Computed values

Crystal	Symmetry	Case	Method	Remark	Calculated energy band gap [eV]	measured
orthorhombic PHF2	P2_12_12_1	at a pressure of 6 GPa	r2SCAN	-	2.51	-
1T-HfSe2	P-3m1	-1.5% biaxial strain in the (0001) plane, other dimensions held	LDA	-	0.00	unstrained HfSe2 (P-3m1): band gap 1.1 eV
indium monotelluride	-	freestanding sheet, at the lattice parameters of InSe	HSE06@PBE	-	1.74	-
orthorhombic ordered Ga0.75Al0.25P	Amm2	(001) in-plane biaxial strain of -0.75%	PBE0@PBE	-	2.83	-
Cd3ZnSe2Te2	P3m1	-	PBEsol	doubtful: the gap is so narrow that the bands may be crossed or inverted	0.13	-
hexagonal SrNi5	P6/mmm	at the lattice parameters of LaNi5	PBEsol	-	0.00	-
rhombohedral K2ReCl3Br3	R3m	-	PW91	-	1.07	-
tetragonal PbSnS2	P4/mmm	-	r2SCAN+SOC	-	0.00	PbSnS2 (Pnma): optical gap 1.05 eV
aluminate sodalite Cd4Al6O12S	-	-	PBE+D4	-	2.73	-
trigonal MgZn2O3	P-3m1	at a pressure of 12 GPa	GW (G₀W₀@PBE)	-	3.63	MgZn2O3 (alloy, P63mc): band gap 3.99 eV (film, optical transmission)
hexagonal InGa2N3	P6_3mc	-	PBE	-	0.45	-
YNbSe2Te2	P-6m2	at 8 GPa	rev-vdW-DF2	-	0.00	-
trigonal TiNbS3Se	P3m1	-	optB88-vdW	-	0.00	-
Mn2CoNi	Pmmm	+2% biaxial strain in the (001) plane	r2SCAN	-	0.00	-
rhombohedral ordered Sc0.5In0.5N	R-3m	-	B3LYP	-	3.50	-
rocksalt calcium selenide	-	-	HSE06@PBE	-	3.21	band gap 3.85 eV (NaCl structure, 2 K, indirect, X-Gamma)